Calculated properties

hybrid DFT (HSE06) gives the In_Ge defect (site 3 of 3) in Y2Pt3AlGe4 (#115) (site fraction 1/16) a substitution energy of 1.08 eV.
DFT (PBEsol) predicts that V2Cu5Ni (#115) has a calculated band gap of 0.00 eV.
hybrid DFT (HSE06) predicts that MgAg2Cu (#225) has a calculated band gap of 0.00 eV.
MACE-MPA-0 (machine-learned potential) predicts that Mg7Sn (I4/mmm) has a lowest optical phonon at the zone centre (negative if imaginary) of 79.06 cm⁻¹.
DFT (PBEsol) gives the In_Pb defect (site 1 of 2) in Pb3SnO6 (#148) (with 16.7% indium) (remark: doubtful: the moment doesn't fit the electron count, so bands are partly filled on this k-mesh) a calculated widest gap near the Fermi level of 1.003 eV and a calculated gap between filled and empty levels of 0.000 eV.
DFT (PBEsol) predicts that CoSn2 (#140) has a density of states within about 0.2 eV of the Fermi level of 0.491 states/eV per atom.
AM05 predicts that Rb2TiBr4I2(010) surface (#12) (t_film = 3.7 Å) (remark: doubtful: it includes the strain energy of another functional's geometry) has a surface energy of 0.09 J/m2.
hybrid DFT (HSE06) predicts that the P_N defect (6-fold site) in Mg5ZnN4 (#59) (site fraction 1/16) has a calculated widest gap near the Fermi level of 1.774 eV and a calculated gap between filled and empty levels of 1.774 eV.
DFT (PBEsol) predicts that a neutral Ca vacancy (site 2 of 2) in Ca4LaSe5 (I4/mmm) (30-atom cell, from the pure elements) has a formation energy of 2.80 eV.
hybrid DFT (HSE06) predicts that the (10-10) surface of LiTl2TiCl6 (R-3) (6.0 Å film) has a largest spin moment on one atom of 0.870 μB.
DFT (PBEsol) gives ScTe4(101) surface (#124) (t_film = 9.7 Å) a work function of 5.06 eV.
DFT (r2SCAN) gives the F_i (q = 0) defect in RuAgBi2O6 (#146) (vs. pure elements, 30 atoms/cell) a formation energy of -1.24 eV.
DFT (PBEsol) gives the (10-10) surface of CrRhAs (P-62m) (16.6 Å film) (remark: not the ground state) a calculated band gap of 0.00 eV. Experiment gives bulk CrRhAs (P-62m) a band gap of 0 eV (a metal, no gap).
DFT (r2SCAN) predicts that ScNbCo4 (#216) has a density of states within about 0.4 eV of the Fermi level of 1.213 states/eV per atom.
TM gives a neutral Mo vacancy in MoNi3 (Pm-3n) (32-atom cell) a calculated gap between filled and empty levels of 0.000 eV.
DFT (PBEsol) predicts that the (11-20) surface of Hg2Zn3SeTe4 (R3m) (6.5 Å film) has a calculated smallest direct gap of 1.167 eV.
DFT-LDA predicts that a neutral Al-on-Sb antisite (site 7 of 7) in Ga7AlAsSb7 (R3m) (48-atom cell, from the pure elements) (remark: doubtful: it includes the strain energy of another functional's geometry) has a formation energy of 1.54 eV.
DFT-LDA predicts that a neutral H vacancy in CsH (P63/mmc) (36-atom cell, Cs-rich) (remark: doubtful: it includes the strain energy of another functional's geometry) has a formation energy of 0.47 eV.
hybrid DFT (HSE06) predicts that the V_Sc (q = 0) defect (next to 1 As and 5 Te) in Sc3AsTe3 (#11) (vs. pure elements, 28 atoms/cell) (remark: doubtful: it includes the strain energy of another functional's geometry) has a formation energy of 5.98 eV.
hybrid DFT (HSE06) predicts that the (10-10) surface of Ti2AlN (P63/mmc) (10.3 Å film) has a work function of 3.90 eV.
DFT (r2SCAN) predicts that the As_Pb defect (11-fold site) in Ba3Pb5 (#63) (site fraction 1/20) has a substitution energy of -0.37 eV.
DFT-LDA gives KCNS(010) surface (#57) (t_film = 6.6 Å) an ionization potential of 6.35 eV.
DFT (r2SCAN) predicts that the Mn_Pt defect in PtNiCu2Al6 (#8) (site fraction 1/4) has a density of states within about 0.4 eV of the Fermi level of 0.237 states/eV per atom.
DFT (r2SCAN) gives the V_Al (q = 0) defect in BaLaAl2Ge2 (#164) (calculated in a cell of 54 atoms) a mean outward shift of the defect site's first shell of neighbours of -0.083 Å.
DFT (PBEsol) predicts that InB2As3 (#44) (remark: doubtful: it relaxed to a cell whose proportions differ from the given one's by over 8%) has a calculated band gap of 0.00 eV.
DFT (PBEsol) predicts that Hf12TiAl3 (#123) has a density of states within about 0.4 eV of the Fermi level of 0.982 states/eV per atom.
GFN1-xTB (tight binding) predicts that the V_S (q = 0) defect (site 5 of 8) in TaWMo2S8 (#6) (calculated in a cell of 24 atoms) has a density of states within about 0.4 eV of the Fermi level of 0.398 states/eV per atom.
r2SCAN+rVV10 predicts that W2Sn2TeS7 (#1) has a longitudinal speed of sound in a polycrystal of 2.986 km/s, a transverse speed of sound in a polycrystal of 1.545 km/s and an elastic Debye temperature of 183.5 K.
r2SCAN+rVV10 gives the Fe_Cu defect in chalcopyrite CuBSe2 (site fraction 1/8) a substitution energy of 0.79 eV.
hybrid DFT (HSE06) gives a slab cut parallel to the (010) plane of Cu2SnS3 (around 11 Å in thickness, indices relative to the ordered structure's axes, outermost S exchanged for Te) an ionization potential of 4.32 eV.
EAM (force field) predicts that TiTa2Mo6 (#162) has a shear modulus (Hill average) of 97.64 GPa, a Young's modulus (Hill average) of 255.7 GPa, an elastic constant C11 of 358.1 GPa, an elastic constant C12 of 155.9 GPa, an elastic constant C13 of 153.6 GPa and an elastic constant C33 of 368.2 GPa.
DFT-LDA gives ZrTaCo2Ni2 (#44) (remark: doubtful: it includes the strain energy of another functional's geometry) an energy of mixing from ZrTaCo4 and ZrTaNi4 in the F-43m structure of -3.884 meV/atom.